Simulation summary

## monoclinic Ba2CaSb2 (space group P2_1/c), temperature: 300
Boltzmann equation in PET-MAD, on a structure that the potential relaxed and DFT didn't results
average phonon thermal conductivity at 300 K from Boltzmann transport with an ML potential: 0.67 W m-1 K-1
lattice thermal conductivity along the most conductive direction at 300 K from the Boltzmann transport equation with a machine-learned potential: 0.75 W m-1 K-1
smallest principal value of the MLIP-based BTE lattice thermal conductivity tensor at 300 K: 0.58 W m-1 K-1
ratio of largest to smallest principal lattice thermal conductivity at 300 K from the phonon Boltzmann equation with a machine-learnt potential: 1.28
isotropic average of κ_l at 300 K in the absence of isotopic disorder (MLFF-based Boltzmann transport calculation): 0.67 W m-1 K-1
average phonon linewidth-to-frequency ratio at 300 K from the Boltzmann transport equation with a machine-learned interatomic potential: 2.12 %

## FeAlO3 (space group R-3), temperature: 300
Boltzmann equation in PET-OMat, on a structure that the potential relaxed and DFT didn't results
average phonon thermal conductivity at 300 K from Boltzmann transport with an ML potential: 14.47 W m-1 K-1
lattice thermal conductivity along the most conductive direction at 300 K from the Boltzmann transport equation with a machine-learned potential: 15.51 W m-1 K-1
smallest principal value of the MLIP-based BTE lattice thermal conductivity tensor at 300 K: 13.96 W m-1 K-1
ratio of largest to smallest principal lattice thermal conductivity at 300 K from the phonon Boltzmann equation with a machine-learnt potential: 1.11
isotropic average of κ_l at 300 K in the absence of isotopic disorder (MLFF-based Boltzmann transport calculation): 14.51 W m-1 K-1
average phonon linewidth-to-frequency ratio at 300 K from the Boltzmann transport equation with a machine-learned interatomic potential: 1.32 %

## Li2Ba2Sr9As2Te9 (space group I4/mmm), temperature: 300
Boltzmann equation in PET-MAD, on a structure that the potential relaxed and DFT didn't results
average phonon thermal conductivity at 300 K from Boltzmann transport with an ML potential: 3.89 W m-1 K-1
isotropic average of κ_l at 300 K in the absence of isotopic disorder (MLFF-based Boltzmann transport calculation): 3.96 W m-1 K-1
average phonon linewidth-to-frequency ratio at 300 K from the Boltzmann transport equation with a machine-learned interatomic potential: 1.59 %
off-diagonal share of the lattice thermal conductivity at 300 K in an MLIP-based BTE calculation: 6.36 %
4-phonon scattering normalised by total scattering for heat-transporting modes at 300 K (phonon Boltzmann equation, MLFF): 11.8 %
phonon mean free path at 50% cumulative lattice thermal conductivity at 300 K (BTE, machine-learning potential): 16.8 nm

## orthorhombic CsBaCuO2 (space group Pnma), temperature: 300
Boltzmann equation in PET-MAD, on a structure that the potential relaxed and DFT didn't results
average phonon thermal conductivity at 300 K from Boltzmann transport with an ML potential: 1.83 W m-1 K-1
lattice thermal conductivity along the most conductive direction at 300 K from the Boltzmann transport equation with a machine-learned potential: 2.05 W m-1 K-1
smallest principal value of the MLIP-based BTE lattice thermal conductivity tensor at 300 K: 1.60 W m-1 K-1
ratio of largest to smallest principal lattice thermal conductivity at 300 K from the phonon Boltzmann equation with a machine-learnt potential: 1.28
isotropic average of κ_l at 300 K in the absence of isotopic disorder (MLFF-based Boltzmann transport calculation): 1.83 W m-1 K-1
average phonon linewidth-to-frequency ratio at 300 K from the Boltzmann transport equation with a machine-learned interatomic potential: 4.12 %

## ZrWRe2N6 (space group Ama2), temperature: 300
Boltzmann equation in PET-MAD, on a structure that the potential relaxed and DFT didn't results
average phonon thermal conductivity at 300 K from Boltzmann transport with an ML potential: 35.54 W m-1 K-1
lattice thermal conductivity along the most conductive direction at 300 K from the Boltzmann transport equation with a machine-learned potential: 46.00 W m-1 K-1
smallest principal value of the MLIP-based BTE lattice thermal conductivity tensor at 300 K: 17.28 W m-1 K-1
ratio of largest to smallest principal lattice thermal conductivity at 300 K from the phonon Boltzmann equation with a machine-learnt potential: 2.66
isotropic average of κ_l at 300 K in the absence of isotopic disorder (MLFF-based Boltzmann transport calculation): 37.49 W m-1 K-1
average phonon linewidth-to-frequency ratio at 300 K from the Boltzmann transport equation with a machine-learned interatomic potential: 0.31 %

## orthorhombic Y2TeSe2 (space group Immm), temperature: 300
Boltzmann equation in PET-MAD, on a structure that the potential relaxed and DFT didn't results
average phonon thermal conductivity at 300 K from Boltzmann transport with an ML potential: 3.67 W m-1 K-1
lattice thermal conductivity along the most conductive direction at 300 K from the Boltzmann transport equation with a machine-learned potential: 4.56 W m-1 K-1
smallest principal value of the MLIP-based BTE lattice thermal conductivity tensor at 300 K: 2.21 W m-1 K-1
ratio of largest to smallest principal lattice thermal conductivity at 300 K from the phonon Boltzmann equation with a machine-learnt potential: 2.06
isotropic average of κ_l at 300 K in the absence of isotopic disorder (MLFF-based Boltzmann transport calculation): 3.71 W m-1 K-1
average phonon linewidth-to-frequency ratio at 300 K from the Boltzmann transport equation with a machine-learned interatomic potential: 4.38 %

## hexagonal NaNbO2 (space group P6_3/mmc), temperature: 300
Boltzmann equation in PET-MAD, on a structure that the potential relaxed and DFT didn't results
average phonon thermal conductivity at 300 K from Boltzmann transport with an ML potential: 27.93 W m-1 K-1
lattice thermal conductivity along the most conductive direction at 300 K from the Boltzmann transport equation with a machine-learned potential: 38.04 W m-1 K-1
smallest principal value of the MLIP-based BTE lattice thermal conductivity tensor at 300 K: 7.71 W m-1 K-1
ratio of largest to smallest principal lattice thermal conductivity at 300 K from the phonon Boltzmann equation with a machine-learnt potential: 4.94
isotropic average of κ_l at 300 K in the absence of isotopic disorder (MLFF-based Boltzmann transport calculation): 27.94 W m-1 K-1
average phonon linewidth-to-frequency ratio at 300 K from the Boltzmann transport equation with a machine-learned interatomic potential: 1.04 %

## trigonal CrTaSiO6 (space group P-31c), temperature: 300
Boltzmann equation in PET-OMat, on a structure that the potential relaxed and DFT didn't results
average phonon thermal conductivity at 300 K from Boltzmann transport with an ML potential: 18.66 W m-1 K-1
lattice thermal conductivity along the most conductive direction at 300 K from the Boltzmann transport equation with a machine-learned potential: 18.91 W m-1 K-1
smallest principal value of the MLIP-based BTE lattice thermal conductivity tensor at 300 K: 18.53 W m-1 K-1
ratio of largest to smallest principal lattice thermal conductivity at 300 K from the phonon Boltzmann equation with a machine-learnt potential: 1.02
isotropic average of κ_l at 300 K in the absence of isotopic disorder (MLFF-based Boltzmann transport calculation): 18.73 W m-1 K-1
average phonon linewidth-to-frequency ratio at 300 K from the Boltzmann transport equation with a machine-learned interatomic potential: 0.83 %

## orthorhombic BeSi2O5 (space group Ccc2), temperature: 300
Boltzmann equation in PET-MAD, on a structure that the potential relaxed and DFT didn't results
average phonon thermal conductivity at 300 K from Boltzmann transport with an ML potential: 8.12 W m-1 K-1
lattice thermal conductivity along the most conductive direction at 300 K from the Boltzmann transport equation with a machine-learned potential: 9.42 W m-1 K-1
smallest principal value of the MLIP-based BTE lattice thermal conductivity tensor at 300 K: 7.05 W m-1 K-1
ratio of largest to smallest principal lattice thermal conductivity at 300 K from the phonon Boltzmann equation with a machine-learnt potential: 1.34
isotropic average of κ_l at 300 K in the absence of isotopic disorder (MLFF-based Boltzmann transport calculation): 8.14 W m-1 K-1
average phonon linewidth-to-frequency ratio at 300 K from the Boltzmann transport equation with a machine-learned interatomic potential: 1.63 %

## anatase-type SnO2, temperature: 300
Boltzmann equation in PET-MAD, on a structure that the potential relaxed and DFT didn't results
average phonon thermal conductivity at 300 K from Boltzmann transport with an ML potential: 23.09 W m-1 K-1
lattice thermal conductivity along the most conductive direction at 300 K from the Boltzmann transport equation with a machine-learned potential: 24.93 W m-1 K-1
smallest principal value of the MLIP-based BTE lattice thermal conductivity tensor at 300 K: 19.42 W m-1 K-1
ratio of largest to smallest principal lattice thermal conductivity at 300 K from the phonon Boltzmann equation with a machine-learnt potential: 1.28
isotropic average of κ_l at 300 K in the absence of isotopic disorder (MLFF-based Boltzmann transport calculation): 23.72 W m-1 K-1
average phonon linewidth-to-frequency ratio at 300 K from the Boltzmann transport equation with a machine-learned interatomic potential: 1.05 %
expt.: SnO2 (P42/mnm): thermal conductivity = 0.295 W/(cm K), or 29.5 W/(m K) (ceramic, 314.6 K, 98 wt% SnO2, bulk density 6.62 g/cm3)

## trigonal ZnGaON (space group P3m1), temperature: 300, grain: 20
Boltzmann equation in PET-MAD, on a structure that the potential relaxed and DFT didn't results
average phonon thermal conductivity at 300 K from Boltzmann transport with an ML potential: 72.85 W m-1 K-1
lattice thermal conductivity along the most conductive direction at 300 K from the Boltzmann transport equation with a machine-learned potential: 76.70 W m-1 K-1
smallest principal value of the MLIP-based BTE lattice thermal conductivity tensor at 300 K: 65.16 W m-1 K-1
ratio of largest to smallest principal lattice thermal conductivity at 300 K from the phonon Boltzmann equation with a machine-learnt potential: 1.18
isotropic average of κ_l at 300 K in the absence of isotopic disorder (MLFF-based Boltzmann transport calculation): 79.57 W m-1 K-1
average phonon linewidth-to-frequency ratio at 300 K from the Boltzmann transport equation with a machine-learned interatomic potential: 0.70 %

## orthorhombic Be2SiO4 (space group Pmn2_1), temperature: 300
Boltzmann equation in PET-MAD, on a structure that the potential relaxed and DFT didn't results
average phonon thermal conductivity at 300 K from Boltzmann transport with an ML potential: 75.91 W m-1 K-1
lattice thermal conductivity along the most conductive direction at 300 K from the Boltzmann transport equation with a machine-learned potential: 91.93 W m-1 K-1
smallest principal value of the MLIP-based BTE lattice thermal conductivity tensor at 300 K: 59.55 W m-1 K-1
ratio of largest to smallest principal lattice thermal conductivity at 300 K from the phonon Boltzmann equation with a machine-learnt potential: 1.54
isotropic average of κ_l at 300 K in the absence of isotopic disorder (MLFF-based Boltzmann transport calculation): 76.75 W m-1 K-1
average phonon linewidth-to-frequency ratio at 300 K from the Boltzmann transport equation with a machine-learned interatomic potential: 0.40 %

## tetragonal Y2PoO2 (space group I4/mmm), temperature: 300
Boltzmann equation in PET-MAD, on a structure that the potential relaxed and DFT didn't results
average phonon thermal conductivity at 300 K from Boltzmann transport with an ML potential: 10.90 W m-1 K-1
lattice thermal conductivity along the most conductive direction at 300 K from the Boltzmann transport equation with a machine-learned potential: 13.91 W m-1 K-1
smallest principal value of the MLIP-based BTE lattice thermal conductivity tensor at 300 K: 4.88 W m-1 K-1
ratio of largest to smallest principal lattice thermal conductivity at 300 K from the phonon Boltzmann equation with a machine-learnt potential: 2.85
isotropic average of κ_l at 300 K in the absence of isotopic disorder (MLFF-based Boltzmann transport calculation): 10.91 W m-1 K-1
average phonon linewidth-to-frequency ratio at 300 K from the Boltzmann transport equation with a machine-learned interatomic potential: 1.30 %

## orthorhombic Na3VO4 (space group Pmn2_1), temperature: 300
Boltzmann equation in PET-MAD, on a structure that the potential relaxed and DFT didn't results
average phonon thermal conductivity at 300 K from Boltzmann transport with an ML potential: 3.28 W m-1 K-1
lattice thermal conductivity along the most conductive direction at 300 K from the Boltzmann transport equation with a machine-learned potential: 3.77 W m-1 K-1
smallest principal value of the MLIP-based BTE lattice thermal conductivity tensor at 300 K: 2.61 W m-1 K-1
ratio of largest to smallest principal lattice thermal conductivity at 300 K from the phonon Boltzmann equation with a machine-learnt potential: 1.44
isotropic average of κ_l at 300 K in the absence of isotopic disorder (MLFF-based Boltzmann transport calculation): 3.29 W m-1 K-1
average phonon linewidth-to-frequency ratio at 300 K from the Boltzmann transport equation with a machine-learned interatomic potential: 4.18 %

## YWB4 (space group Pbam), temperature: 300
Boltzmann equation in PET-OMat, on a structure that the potential relaxed and DFT didn't results
average phonon thermal conductivity at 300 K from Boltzmann transport with an ML potential: 36.14 W m-1 K-1
lattice thermal conductivity along the most conductive direction at 300 K from the Boltzmann transport equation with a machine-learned potential: 42.95 W m-1 K-1
smallest principal value of the MLIP-based BTE lattice thermal conductivity tensor at 300 K: 32.60 W m-1 K-1
ratio of largest to smallest principal lattice thermal conductivity at 300 K from the phonon Boltzmann equation with a machine-learnt potential: 1.32
isotropic average of κ_l at 300 K in the absence of isotopic disorder (MLFF-based Boltzmann transport calculation): 38.29 W m-1 K-1
average phonon linewidth-to-frequency ratio at 300 K from the Boltzmann transport equation with a machine-learned interatomic potential: 0.36 %

## cubic Ba3Gd2Te2O12 (space group Pn-3m), temperature: 300
Boltzmann equation in PET-OMat, on a structure that the potential relaxed and DFT didn't results
average phonon thermal conductivity at 300 K from Boltzmann transport with an ML potential: 2.61 W m-1 K-1
lattice thermal conductivity along the most conductive direction at 300 K from the Boltzmann transport equation with a machine-learned potential: 2.61 W m-1 K-1
smallest principal value of the MLIP-based BTE lattice thermal conductivity tensor at 300 K: 2.61 W m-1 K-1
ratio of largest to smallest principal lattice thermal conductivity at 300 K from the phonon Boltzmann equation with a machine-learnt potential: 1.00
isotropic average of κ_l at 300 K in the absence of isotopic disorder (MLFF-based Boltzmann transport calculation): 2.62 W m-1 K-1
average phonon linewidth-to-frequency ratio at 300 K from the Boltzmann transport equation with a machine-learned interatomic potential: 2.22 %

## tetragonal Ag2CdSiTe4 (space group I-42m), temperature: 300
Boltzmann equation in PET-MAD, on a structure that the potential relaxed and DFT didn't results
average phonon thermal conductivity at 300 K from Boltzmann transport with an ML potential: 1.34 W m-1 K-1
lattice thermal conductivity along the most conductive direction at 300 K from the Boltzmann transport equation with a machine-learned potential: 1.37 W m-1 K-1
smallest principal value of the MLIP-based BTE lattice thermal conductivity tensor at 300 K: 1.26 W m-1 K-1
ratio of largest to smallest principal lattice thermal conductivity at 300 K from the phonon Boltzmann equation with a machine-learnt potential: 1.09
isotropic average of κ_l at 300 K in the absence of isotopic disorder (MLFF-based Boltzmann transport calculation): 1.36 W m-1 K-1
average phonon linewidth-to-frequency ratio at 300 K from the Boltzmann transport equation with a machine-learned interatomic potential: 3.91 %

## Lu5Y5Ni4Pt4Ag2Sn2Sb8 (space group I-4), temperature: 300
Boltzmann equation in PET-MAD, on a structure that the potential relaxed and DFT didn't results
average phonon thermal conductivity at 300 K from Boltzmann transport with an ML potential: 1.82 W m-1 K-1
lattice thermal conductivity along the most conductive direction at 300 K from the Boltzmann transport equation with a machine-learned potential: 1.96 W m-1 K-1
smallest principal value of the MLIP-based BTE lattice thermal conductivity tensor at 300 K: 1.74 W m-1 K-1
ratio of largest to smallest principal lattice thermal conductivity at 300 K from the phonon Boltzmann equation with a machine-learnt potential: 1.13
isotropic average of κ_l at 300 K in the absence of isotopic disorder (MLFF-based Boltzmann transport calculation): 1.82 W m-1 K-1
average phonon linewidth-to-frequency ratio at 300 K from the Boltzmann transport equation with a machine-learned interatomic potential: 1.20 %

## cubic Ru2NbGa (space group Fm-3m), temperature: 300
Boltzmann equation in PET-MAD, on a structure that the potential relaxed and DFT didn't results
average phonon thermal conductivity at 300 K from Boltzmann transport with an ML potential: 26.92 W m-1 K-1
lattice thermal conductivity along the most conductive direction at 300 K from the Boltzmann transport equation with a machine-learned potential: 26.92 W m-1 K-1
smallest principal value of the MLIP-based BTE lattice thermal conductivity tensor at 300 K: 26.92 W m-1 K-1
ratio of largest to smallest principal lattice thermal conductivity at 300 K from the phonon Boltzmann equation with a machine-learnt potential: 1.00
isotropic average of κ_l at 300 K in the absence of isotopic disorder (MLFF-based Boltzmann transport calculation): 32.50 W m-1 K-1
average phonon linewidth-to-frequency ratio at 300 K from the Boltzmann transport equation with a machine-learned interatomic potential: 0.26 %

## tetragonal MgGa2GeP4 (space group I-42m), temperature: 300
Boltzmann equation in PET-MAD, on a structure that the potential relaxed and DFT didn't results
average phonon thermal conductivity at 300 K from Boltzmann transport with an ML potential: 30.39 W m-1 K-1
lattice thermal conductivity along the most conductive direction at 300 K from the Boltzmann transport equation with a machine-learned potential: 30.69 W m-1 K-1
smallest principal value of the MLIP-based BTE lattice thermal conductivity tensor at 300 K: 29.79 W m-1 K-1
ratio of largest to smallest principal lattice thermal conductivity at 300 K from the phonon Boltzmann equation with a machine-learnt potential: 1.03
isotropic average of κ_l at 300 K in the absence of isotopic disorder (MLFF-based Boltzmann transport calculation): 31.75 W m-1 K-1
average phonon linewidth-to-frequency ratio at 300 K from the Boltzmann transport equation with a machine-learned interatomic potential: 0.77 %

## cubic NaBiTe2 (space group Fd-3m), temperature: 300
Boltzmann equation in PET-MAD, on a structure that the potential relaxed and DFT didn't results
average phonon thermal conductivity at 300 K from Boltzmann transport with an ML potential: 0.89 W m-1 K-1
lattice thermal conductivity along the most conductive direction at 300 K from the Boltzmann transport equation with a machine-learned potential: 0.89 W m-1 K-1
smallest principal value of the MLIP-based BTE lattice thermal conductivity tensor at 300 K: 0.89 W m-1 K-1
ratio of largest to smallest principal lattice thermal conductivity at 300 K from the phonon Boltzmann equation with a machine-learnt potential: 1.00
isotropic average of κ_l at 300 K in the absence of isotopic disorder (MLFF-based Boltzmann transport calculation): 0.89 W m-1 K-1
average phonon linewidth-to-frequency ratio at 300 K from the Boltzmann transport equation with a machine-learned interatomic potential: 6.04 %
expt.: NaBiTe2 (alloy, Fm-3m): thermal conductivity = 0.64 W/(m K) (300 K)

## orthorhombic CuPd3O4 (space group Pnnm), temperature: 300
Boltzmann equation in PET-MAD, on a structure that the potential relaxed and DFT didn't results
average phonon thermal conductivity at 300 K from Boltzmann transport with an ML potential: 35.54 W m-1 K-1
lattice thermal conductivity along the most conductive direction at 300 K from the Boltzmann transport equation with a machine-learned potential: 39.19 W m-1 K-1
smallest principal value of the MLIP-based BTE lattice thermal conductivity tensor at 300 K: 32.73 W m-1 K-1
ratio of largest to smallest principal lattice thermal conductivity at 300 K from the phonon Boltzmann equation with a machine-learnt potential: 1.20
isotropic average of κ_l at 300 K in the absence of isotopic disorder (MLFF-based Boltzmann transport calculation): 37.78 W m-1 K-1
average phonon linewidth-to-frequency ratio at 300 K from the Boltzmann transport equation with a machine-learned interatomic potential: 0.68 %

## tetragonal CuPd4O5 (space group P4_2/m), temperature: 300
Boltzmann equation in PET-MAD, on a structure that the potential relaxed and DFT didn't results
average phonon thermal conductivity at 300 K from Boltzmann transport with an ML potential: 35.46 W m-1 K-1
lattice thermal conductivity along the most conductive direction at 300 K from the Boltzmann transport equation with a machine-learned potential: 36.45 W m-1 K-1
smallest principal value of the MLIP-based BTE lattice thermal conductivity tensor at 300 K: 34.96 W m-1 K-1
ratio of largest to smallest principal lattice thermal conductivity at 300 K from the phonon Boltzmann equation with a machine-learnt potential: 1.04
isotropic average of κ_l at 300 K in the absence of isotopic disorder (MLFF-based Boltzmann transport calculation): 37.50 W m-1 K-1
average phonon linewidth-to-frequency ratio at 300 K from the Boltzmann transport equation with a machine-learned interatomic potential: 0.60 %

## Al2SnSe (space group I-42d), temperature: 300
Boltzmann equation in PET-MAD, on a structure that the potential relaxed and DFT didn't results
average phonon thermal conductivity at 300 K from Boltzmann transport with an ML potential: 8.69 W m-1 K-1
lattice thermal conductivity along the most conductive direction at 300 K from the Boltzmann transport equation with a machine-learned potential: 9.13 W m-1 K-1
smallest principal value of the MLIP-based BTE lattice thermal conductivity tensor at 300 K: 7.81 W m-1 K-1
ratio of largest to smallest principal lattice thermal conductivity at 300 K from the phonon Boltzmann equation with a machine-learnt potential: 1.17
isotropic average of κ_l at 300 K in the absence of isotopic disorder (MLFF-based Boltzmann transport calculation): 8.96 W m-1 K-1
average phonon linewidth-to-frequency ratio at 300 K from the Boltzmann transport equation with a machine-learned interatomic potential: 1.00 %

## trigonal Mg4VO5 (space group P-3m1), temperature: 300
Boltzmann equation in PET-OMat, on a structure that the potential relaxed and DFT didn't results
average phonon thermal conductivity at 300 K from Boltzmann transport with an ML potential: 18.17 W m-1 K-1
lattice thermal conductivity along the most conductive direction at 300 K from the Boltzmann transport equation with a machine-learned potential: 20.45 W m-1 K-1
smallest principal value of the MLIP-based BTE lattice thermal conductivity tensor at 300 K: 13.61 W m-1 K-1
ratio of largest to smallest principal lattice thermal conductivity at 300 K from the phonon Boltzmann equation with a machine-learnt potential: 1.50
isotropic average of κ_l at 300 K in the absence of isotopic disorder (MLFF-based Boltzmann transport calculation): 19.26 W m-1 K-1
average phonon linewidth-to-frequency ratio at 300 K from the Boltzmann transport equation with a machine-learned interatomic potential: 1.15 %

## HfW24O50 (space group P3), temperature: 300, grain: 50
Boltzmann equation in PET-MAD, on a structure that the potential relaxed and DFT didn't results
average phonon thermal conductivity at 300 K from Boltzmann transport with an ML potential: 14.38 W m-1 K-1
lattice thermal conductivity along the most conductive direction at 300 K from the Boltzmann transport equation with a machine-learned potential: 17.16 W m-1 K-1
smallest principal value of the MLIP-based BTE lattice thermal conductivity tensor at 300 K: 13.00 W m-1 K-1
ratio of largest to smallest principal lattice thermal conductivity at 300 K from the phonon Boltzmann equation with a machine-learnt potential: 1.32
isotropic average of κ_l at 300 K in the absence of isotopic disorder (MLFF-based Boltzmann transport calculation): 14.49 W m-1 K-1
average phonon linewidth-to-frequency ratio at 300 K from the Boltzmann transport equation with a machine-learned interatomic potential: 0.62 %

## tetragonal BeB2S4 (space group I-42m), temperature: 300
Boltzmann equation in PET-MAD, on a structure that the potential relaxed and DFT didn't results
average phonon thermal conductivity at 300 K from Boltzmann transport with an ML potential: 66.90 W m-1 K-1
lattice thermal conductivity along the most conductive direction at 300 K from the Boltzmann transport equation with a machine-learned potential: 77.50 W m-1 K-1
smallest principal value of the MLIP-based BTE lattice thermal conductivity tensor at 300 K: 45.69 W m-1 K-1
ratio of largest to smallest principal lattice thermal conductivity at 300 K from the phonon Boltzmann equation with a machine-learnt potential: 1.70
isotropic average of κ_l at 300 K in the absence of isotopic disorder (MLFF-based Boltzmann transport calculation): 70.35 W m-1 K-1
average phonon linewidth-to-frequency ratio at 300 K from the Boltzmann transport equation with a machine-learned interatomic potential: 0.37 %

## tetragonal NiTa2O6 (space group P4_2/mnm), temperature: 300
Boltzmann equation in PET-OMat, on a structure that the potential relaxed and DFT didn't results
average phonon thermal conductivity at 300 K from Boltzmann transport with an ML potential: 6.15 W m-1 K-1
lattice thermal conductivity along the most conductive direction at 300 K from the Boltzmann transport equation with a machine-learned potential: 6.42 W m-1 K-1
smallest principal value of the MLIP-based BTE lattice thermal conductivity tensor at 300 K: 5.61 W m-1 K-1
ratio of largest to smallest principal lattice thermal conductivity at 300 K from the phonon Boltzmann equation with a machine-learnt potential: 1.14
isotropic average of κ_l at 300 K in the absence of isotopic disorder (MLFF-based Boltzmann transport calculation): 6.17 W m-1 K-1
average phonon linewidth-to-frequency ratio at 300 K from the Boltzmann transport equation with a machine-learned interatomic potential: 3.23 %

## cubic LiZnP (space group F-43m), temperature: 300
Boltzmann equation in PET-MAD, on a structure that the potential relaxed and DFT didn't results
average phonon thermal conductivity at 300 K from Boltzmann transport with an ML potential: 9.67 W m-1 K-1
lattice thermal conductivity along the most conductive direction at 300 K from the Boltzmann transport equation with a machine-learned potential: 9.67 W m-1 K-1
smallest principal value of the MLIP-based BTE lattice thermal conductivity tensor at 300 K: 9.67 W m-1 K-1
ratio of largest to smallest principal lattice thermal conductivity at 300 K from the phonon Boltzmann equation with a machine-learnt potential: 1.00
isotropic average of κ_l at 300 K in the absence of isotopic disorder (MLFF-based Boltzmann transport calculation): 9.94 W m-1 K-1
average phonon linewidth-to-frequency ratio at 300 K from the Boltzmann transport equation with a machine-learned interatomic potential: 2.55 %

## hexagonal AgLa3GeSe3S4 (space group P6_3), temperature: 300
Boltzmann equation in PET-MAD, on a structure that the potential relaxed and DFT didn't results
average phonon thermal conductivity at 300 K from Boltzmann transport with an ML potential: 1.30 W m-1 K-1
lattice thermal conductivity along the most conductive direction at 300 K from the Boltzmann transport equation with a machine-learned potential: 1.84 W m-1 K-1
smallest principal value of the MLIP-based BTE lattice thermal conductivity tensor at 300 K: 1.03 W m-1 K-1
ratio of largest to smallest principal lattice thermal conductivity at 300 K from the phonon Boltzmann equation with a machine-learnt potential: 1.80
isotropic average of κ_l at 300 K in the absence of isotopic disorder (MLFF-based Boltzmann transport calculation): 1.31 W m-1 K-1
average phonon linewidth-to-frequency ratio at 300 K from the Boltzmann transport equation with a machine-learned interatomic potential: 2.10 %

## rhombohedral YScO3 (space group R-3), temperature: 300, grain: 20
Boltzmann equation in PET-MAD, on a structure that the potential relaxed and DFT didn't results
average phonon thermal conductivity at 300 K from Boltzmann transport with an ML potential: 9.72 W m-1 K-1
lattice thermal conductivity along the most conductive direction at 300 K from the Boltzmann transport equation with a machine-learned potential: 9.80 W m-1 K-1
smallest principal value of the MLIP-based BTE lattice thermal conductivity tensor at 300 K: 9.68 W m-1 K-1
ratio of largest to smallest principal lattice thermal conductivity at 300 K from the phonon Boltzmann equation with a machine-learnt potential: 1.01
isotropic average of κ_l at 300 K in the absence of isotopic disorder (MLFF-based Boltzmann transport calculation): 9.73 W m-1 K-1
average phonon linewidth-to-frequency ratio at 300 K from the Boltzmann transport equation with a machine-learned interatomic potential: 1.72 %
expt.: YScO3 (cubic sesquioxide, Ia-3): thermal conductivity = 4.1 W/(m K) (single crystal, undoped)

## orthorhombic OsAs2 (space group Pnnm), temperature: 300
Boltzmann equation in PET-MAD, on a structure that the potential relaxed and DFT didn't results
average phonon thermal conductivity at 300 K from Boltzmann transport with an ML potential: 30.99 W m-1 K-1
lattice thermal conductivity along the most conductive direction at 300 K from the Boltzmann transport equation with a machine-learned potential: 33.36 W m-1 K-1
smallest principal value of the MLIP-based BTE lattice thermal conductivity tensor at 300 K: 27.23 W m-1 K-1
ratio of largest to smallest principal lattice thermal conductivity at 300 K from the phonon Boltzmann equation with a machine-learnt potential: 1.23
isotropic average of κ_l at 300 K in the absence of isotopic disorder (MLFF-based Boltzmann transport calculation): 31.57 W m-1 K-1
average phonon linewidth-to-frequency ratio at 300 K from the Boltzmann transport equation with a machine-learned interatomic potential: 0.32 %